Computed values

Within PET-OMAD-S (machine-learned potential), the palladium nickel germanide PdNiGe (#129) is found to have a volume of 13 Å^3/atom.

B2 CsI (pressurized to 0.5 GPa) was studied in GGA-PBEsol, where its volume equals 44 Å^3/atom. Experiment gives CsI (Pm-3m) at ambient pressure a volume of 47.62 Å³/atom (diffraction).

Within r2SCAN0, GaAl₂B₂Sb₅ (#160) is found to have a volume of 24 Å^3/atom.

In5PSb4 (R3m) (-3% biaxial strain in the (0001) plane) was studied in GGA-PBEsol, where its volume equals 31 Å^3/atom.